Computed values

| Formula | Space group | System | Method | Remark | Result | experiment |
|---|---|---|---|---|---|---|
| orthorhombic W2BaO6 | Cmcm | temperature: 300 | Boltzmann equation in r²SCAN | without scattering by electrons; metallic, and in good metals electrons carry most of the heat; the lattice part leaves out scattering by electrons, so may be too high | mean lattice thermal conductivity at 300 K by the Boltzmann equation in r2SCAN 9.92 W/(m K); lattice thermal conductivity in r2SCAN at 300 K in the worst direction 6.32 W/(m K); ratio of the lattice thermal conductivity in r2SCAN at 300 K in the best direction to that in the worst 2.59 | - |
| cubic TiSrO3 | Pm-3m | - | r²SCANh | - | volume 11.8 Å³ per atom | volume = 11.91 Å³/atom (diffraction) |
| tetragonal Pt3CaGe | P4mm | - | r2SCAN | - | shear modulus 53 GPa; Young's modulus 141 GPa | - |
| skutterudite Ge3Ir2Se3 | - | (31-42) surface plane | r²SCAN+rVV10 | - | surface energy 1.39 J/m² | - |
| tetragonal ordered Mg0.25Hg0.25Cd0.5Se | I-42m | - | HSE06 with spin-orbit coupling | - | overall share of the valence edge's spins on one axis in HSE06 50 %; spin splitting at the conduction edge in HSE06 0.000 meV; linear coefficient of the conduction edge's spin splitting in HSE06 0.02 eV Å; share of Rashba's pattern in the conduction edge's spins in HSE06 0.00 %; valley splitting of the valence edge in HSE06 0.000 meV; excess of the least direct gap over the band gap with spin-orbit coupling in HSE06 0.00 eV | - |
| MgCd3S4 | P-43m | - | r2SCAN | - | electronic permittivity by r2SCAN 4.94 | - |
| monoclinic Tl2Tc3S2 | C2/m | (001) surface plane | r²SCAN+rVV10 | - | work function 4.62 eV | - |
| ZnGaPS | R3m | - | r²SCANh | without LO-TO splitting | top optical phonon 379 cm⁻¹ | - |
| monoclinic MgCu2SiO5 | C2/m | - | r²SCAN+U | - | bulk modulus 125 GPa | - |
| BaSrFe4O8 | P-31m | start: r²SCAN | DFT (r²SCAN) | - | band gap of the r2SCAN run from which G0W0 starts 2.79 eV | - |
| rhombohedral RbBS2 | R-3c | - | r²SCAN+rVV10 | - | energy of formation -1.02 eV per atom | - |
| Ca3Ga2N4 | C2/c | - | r2SCAN | - | lattice thermal conductivity along a at 300 K by the Boltzmann equation in r2SCAN 4.47 W/(m K); lattice thermal conductivity along b at 300 K by the Boltzmann equation in r2SCAN 4.37 W/(m K); lattice thermal conductivity along c at 300 K by the Boltzmann equation in r2SCAN 5.31 W/(m K); free path beyond which half of the heat is carried at 300 K by the Boltzmann equation in r2SCAN 42.4 nm; mean lattice thermal conductivity with one isotope of each element at 300 K by the Boltzmann equation in r2SCAN 4.75 W/(m K); share of the heat-carrying phonons' scattering that is by four-phonon collisions at 300 K by the Boltzmann equation in r2SCAN 9.8 % | - |
| cubic CdCa3S4 | P-43m | - | r2SCAN | - | net moment 0.00 μB per atom | - |
| orthorhombic Ga4BaO7 | Pnma | - | HSE06 | - | computed least direct gap 4.58 eV; computed band gap with spin-orbit coupling 4.58 eV | - |
| tetragonal ZnPd5S | P4/mmm | - | r2SCAN | - | energy of formation -0.36 eV per atom | - |
| trigonal Nb2ZrC3 | P-3m1 | - | PBEsol | - | phonon-limited resistivity at 300 K along the best direction 21.36 μΩ cm; ratio of the highest to the lowest resistivity by direction 1.03; phonon-limited resistivity at 77 K by Ziman's formula 1.94 μΩ cm; rise of the phonon-limited resistivity with temperature at 300 K 0.446 % per K; Drude lifetime of the electrons at 300 K 7.2 fs; plasma energy in PBEsol 5.58 eV | - |
| monoclinic Ge2SiSb3 | C2/m | - | HSE06 | - | computed least direct gap 0.93 eV | - |
| tetragonal SnCa3Se4 | P4/mmm | - | r²SCAN+rVV10 | - | net moment 0.00 μB per atom | - |
| orthorhombic Ga3ZnZr4 | Imm2 | - | r2SCAN | - | bulk modulus 120 GPa | - |
| cubic MgS | F-43m | - | HSE06 | - | lattice thermal conductivity in its best direction at 300 K by the Boltzmann equation in HSE06 42.40 W/(m K); rise in the lattice thermal conductivity in HSE06 at 300 K with one isotope of each element 6.1 % | - |
| hexagonal RhRe3 | P6_3/mmc | - | r2SCAN | - | width of the hyperbolic range of photon energy 0.00 eV; chroma C* 5; lightness L* 77.6; redness a* 2; yellowness b* -5; least plasma energy over polarisations 5.30 eV | - |
| cubic PtNi4Mg | F-43m | - | r2SCAN | - | shear modulus 82 GPa; Young's modulus 214 GPa | - |
| orthorhombic GaY3O6 | Cmc2_1 | - | r²SCAN+rVV10 | without LO-TO splitting | top optical phonon 679 cm⁻¹ | - |
| cubic HgAgLu2 | Fm-3m | - | r²SCAN+rVV10 | - | volume 22.5 Å³ per atom | - |